- Mg4SSe3 (space group Pm), uniaxial strain ε = -1.2% along [001]: SevenNet-0 (machine-learned potential) energy difference ΔE with respect to the unstrained lattice 0.580 meV/atom, longitudinal stress in uniaxial tension (+) or compression (−) -0.581 GPa
- HgNiCl4, sheet: r2SCAN+rVV10 net magnetic moment μ 0.33 μB per atom
- Ti2HfMoC4 (space group C2/m), -2.4% uniaxial strain along [010]: r2SCAN meta-GGA atomic volume 10.6 Å³/atom
- CuNa3I4 (space group R-3m), at a pressure of 0.5 GPa: DFT (PBE) a-axis length 4.393 angstrom, length of lattice vector c 44.11 angstrom, ρ_calc 4.326 g/cc, mean nearest-neighbour distance 3.099 angstrom, shortest I–X distance (X in the first shell) 2.953 angstrom, longest center-to-vertex distance in the I coordination polyhedron 3.216 angstrom
- NbAsO5 (space group P4/nmm): MACE-MPA-0 (machine-learned potential) G_Hill 42.96 GPa, E_VRH 110.1 GPa, second-order elastic constant C11 200.9 GPa, second-order elastic constant C12 67.44 GPa, second-order elastic constant C13 46.28 GPa, second-order elastic constant C33 93.48 GPa
- W2Mo2Se7Te (space group Pm), +1% biaxial strain in the (001) plane: GFN1-xTB (tight binding) theoretical energy gap 0.87 eV
- PdPtSbSn (space group P3m1): PET-OMAD-S (machine-learned potential) G_Hill 38.72 GPa, E_VRH 104.9 GPa, second-order elastic constant C11 155.1 GPa, second-order elastic constant C12 101.3 GPa, second-order elastic constant C13 91.74 GPa, second-order elastic constant C33 205.5 GPa
- half-Heusler CoTiAs: DFT (PBEsol) lowest optical phonon frequency at Γ (imaginary shown as negative) 258.1 cm^-1
- cubic SnBaO3, uniaxial strain ε = -0.5% along [001]: rigid-ion Morse (force field) energy difference ΔE with respect to the unstrained lattice 0.240 meV/atom, longitudinal stress in uniaxial tension (+) or compression (−) -1.101 GPa
- SnSiO4 (space group P2_1): DFT (PBEsol) formation energy per atom -2.07 eV/atom
- HfEuP2 (space group R-3m), at a pressure of 1.5 GPa: DFT (PBEsol) atomic volume 20.0 Å³/atom
- FeRuBi2O6 (space group R3), (0001) in-plane biaxial strain of +2%: DFT (PBE) (remark: doubtful: the average over energy may be far from the value at the Fermi level itself, and can even change the other way) average DOS within approximately ±0.2 eV of the Fermi level 0.617 states/eV per atom
- ReHfS2Se2 (space group P-6m2): PBE+D3(BJ) formation energy per atom -0.69 eV/atom
- Mn4SrO8 (space group R-3m): PBE+U atomic volume 14.4 Å³/atom
- CdMn3Te4 (space group P-3m1), at 1.5 GPa: DFT (PBE) highest spin moment of any atom 3.953 μ_B
- PbHfSrBaO6 (space group Pmm2): DFT (PBE) (remark: doubtful) hole conductivity effective mass (directional harmonic mean) 1.283 m_0
- wurtzite InAs (space group P6_3mc): HSE06 hybrid DFT theoretical energy gap 0.21 eV; vs observed: InAs (wurtzite, P63mc): band gap = 0.48 eV (nanostructure, 10 K, polarized photocurrent spectroscopy)
- ZrSe2, sheet, on the lattice of VSe2: PBE+rVV10L average DOS within approximately ±0.2 eV of the Fermi level 0.374 states/eV per atom
- B1 LiH, (001) in-plane biaxial strain of +2%: PET-OMAD-S (machine-learned potential) atomic volume 8.0 Å³/atom; vs observed: unstrained LiH (Fm-3m): volume = 8.16 Å³/atom (diffraction)
- Mn2NdSi2 (space group I4/mmm), +2% strain along [001], no Poisson relaxation: r2SCAN meta-GGA net magnetic moment μ 1.50 μB per atom; vs observed: unstrained Mn2NdSi2 (ThCr2Si2 type, I4/mmm): saturation moment per atom = 1.03 μB (powder, 4.2 K, at 20 kOe, Faraday method)
- AlGa3O6 (space group R3), (0001) in-plane biaxial strain of +3%: DFT (PBE) theoretical minimum direct energy gap 2.518 eV; vs observed: Al0.5Ga1.5O3 (alloy, monoclinic beta, C2/m): band gap = 5.15 eV (film, XPS energy loss onset)
- PdCo5 (space group R32), uniaxial strain ε = -3% along [1-100]: DFT (PBEsol) atomic volume 11.0 Å³/atom
- ZnLiN (space group P-43m): DFT (PBE) formation energy per atom -0.21 eV/atom; vs observed: ZnLiN (F-43m): formation enthalpy = -137 kJ/mol (powder, high-temperature oxide melt drop solution calorimetry)
- zinc-blende ZnS (space group F-43m): DFT (PBE) static dielectric constant ε0 9.4; vs observed: static permittivity = 7.9 (sphalerite, above 1 MHz)